Computed values

crystal  symmetry  system  theory  remark  highest phonon wavenumber at q = 0 (without LO–TO splitting) [cm^-1]  experimental value
GaAl₂N₂P  P2₁  -  PET-OMat-S (machine-learned potential)  without LO-TO splitting  648  -
Hf₂Nb₃N₅  I4/mmm  -  SevenNet-0 (machine-learned potential)  without LO-TO splitting  586  -
copper vanadium selenide  P4̄3m  -  WC  without LO-TO splitting  343  Cu3VSe4 (P-43m): highest zone-centre phonon 343.3 cm⁻¹ (nanostructure, Raman)
Hf5ZrN6  P2/m  -  PET-OMat-S (machine-learned potential)  without LO-TO splitting  517  -
ordered Ta₀.₅Nb₀.₅P  C2  -  PET-OMat-S+D3(BJ) (machine-learned potential)  without LO-TO splitting  422  -
indium(III) nitride  F4̄3m  -  DFT (PBE)  without LO-TO splitting  432  InN (F-43m): highest zone-centre phonon 457 cm⁻¹ (film, Raman scattering)
Ga₂AlP₃  P3m1  -  DFT-LDA  without LO-TO splitting  446  -
1T-HfS2  P-3m1  -  DFT-LDA  without LO-TO splitting  335  highest zone-centre phonon 336 cm⁻¹ (single crystal, Raman scattering)
PtPdGeSi  P21  -  PET-OMat-S (machine-learned potential)  without LO-TO splitting  347  -
ScGaO3  R3c  on the lattice of InGaO3  DFT (PBE)  without LO-TO splitting  584  -
zinc-blende GaN  F-43m  +1.5% uniaxial strain along [111]  DFT (PBEsol)  without LO-TO splitting  531  unstrained GaN (F-43m): highest zone-centre phonon 552 cm⁻¹
Na₂PtO₂  Immm  -2.4% biaxial strain in the (001) plane  DFT (PBE)  without LO-TO splitting  535  -
gray tin (tin)  -  -  AM05  without LO-TO splitting  181  Sn (diamond cubic (alpha-Sn), Fd-3m): highest zone-centre phonon 198 cm⁻¹ (film, 300 K, Raman spectroscopy)
bismuth(III) telluride  -  2D form  PBE+D3(BJ)  without LO-TO splitting  151  -
ordered Mg₂Zr₀.₅Ti₀.₅O₄  C2/m  -  MACE-MPA-0+D3(BJ) (machine-learned potential)  without LO-TO splitting  675  -
TaIr₂NiSi₄  Pm  -  PET-OMat-S (machine-learned potential)  without LO-TO splitting  430  -
InB₂PAs₂  P3m1  -  MACE-MPA-0 (machine-learned potential)  without LO-TO splitting  580  -
In2AlSbAs2  P3m1  -0.8% biaxial strain in the (0001) plane  PET-OMat-S+D3(BJ) (machine-learned potential)  without LO-TO splitting  345  -
defect chalcopyrite cadmium gallium selenide  -  -  DFT (PBEsol)  without LO-TO splitting  253  highest zone-centre phonon 257 cm⁻¹ (single crystal, room-temperature Raman)
cesium peroxide  Immm  -1% biaxial strain in the (100) plane  DFT (PBEsol)  without LO-TO splitting  842  unstrained CsO (Immm): highest zone-centre phonon 742.5 cm⁻¹ (powder, Raman)
TiCo₂Mn  Fm3̄m  -  DFT-LDA  without LO-TO splitting  272  -
ordered InTe₀.₅Se₀.₅  R3m  -4.5% biaxial strain in the (0001) plane, other dimensions held  PBE+D3(BJ)  without LO-TO splitting  226  -
NbFe₃  Fm3̄m  -  DFT (PBEsol)  without LO-TO splitting  250  -
VAl₃O₆  R3  -  MACE-MPA-0 (machine-learned potential)  without LO-TO splitting  675  -
GeSi₅C₅Sn  R3  -1% biaxial strain in the (0001) plane  DFT (PBE)  without LO-TO splitting  795  -
ordered Hf₀.₄Zr₀.₂Ti₀.₄N  Imm2  -  PET-OMAD-S (machine-learned potential)  without LO-TO splitting  575  -
titanium orthosilicate  Cmmm  -  MACE-MPA-0+D3(BJ) (machine-learned potential)  without LO-TO splitting  853  -
B₄PN₃  P4̄3m  -  PET-MAD-S 1.6 (machine-learned potential)  without LO-TO splitting  1163  -
SnPN3  Amm2  -  DFT (PBE)  without LO-TO splitting  1049  -
ordered Cs₀.₅K₀.₅Cl  Cmcm  on the lattice of CsAgCl2  DFT (PBEsol)  without LO-TO splitting  308  -
GeSi2O6  C2  -2% uniaxial strain along [001]  PET-OMAD-S (machine-learned potential)  without LO-TO splitting  1084  -
CrMoN₂  P4/mmm  -  DFT (PBE)  doubtful; without LO-TO splitting  479  -